Simulation summary

r2SCAN run on Li5HgTl in R3m, No. 160 finished: mean atomic volume = 17.9 Å3/atom
PBE run on TiNi2Al4Si3 in I4/mmm, No. 139 finished: mean atomic volume = 14.5 Å3/atom
PBEsol run on copper zinc silicon sulfide in Pmn2_1, No. 31 finished: mean atomic volume = 17.5 Å3/atom; vs lab value: volume = 18.26 Å³/atom (296 K, diffraction)
r²SCAN+rVV10 run on CsF3 in R-3m finished: mean atomic volume = 18.5 Å3/atom
r2SCAN run on CaCo2Ni3 in P6/mmm, No. 191 finished: mean atomic volume = 13.8 Å3/atom
r2SCAN run on KMnRhS3 in R3m, No. 160 finished: mean atomic volume = 20.2 Å3/atom
r2SCAN run on KB2H7 in Pnn2, No. 34 finished: mean atomic volume = 11.0 Å3/atom
r²SCAN+U run on Ac4NiMn3O12 in P4/m, No. 83 finished: mean atomic volume = 12.4 Å3/atom
r2SCAN run on RbPaO3 in Pm-3m, No. 221 finished: mean atomic volume = 16.8 Å3/atom
r2SCAN run on TaAlB4 in P6/mmm, No. 191 finished: mean atomic volume = 8.8 Å3/atom
r²SCAN+U+rVV10 run on LiVCl3 in R-3, No. 148 finished: mean atomic volume = 19.5 Å3/atom
r2SCAN run on Y4MgCu2Bi in I4/mcm finished: mean atomic volume = 24.7 Å3/atom
r²SCAN+rVV10 run on copper iron selenide in Pna2_1, No. 33 finished: mean atomic volume = 20.8 Å3/atom; vs lab value: CuFeSe2 (P-42c): volume = 21.12 Å³/atom (diffraction)
r2SCAN run on K2Ag2F9 in C2/m, No. 12 finished: mean atomic volume = 15.7 Å3/atom
r²SCAN+U run on CuNi4O8 in Cm, No. 8 finished: mean atomic volume = 9.5 Å3/atom
r2SCAN run on BeB in P4/nmm, No. 129 finished: mean atomic volume = 7.9 Å3/atom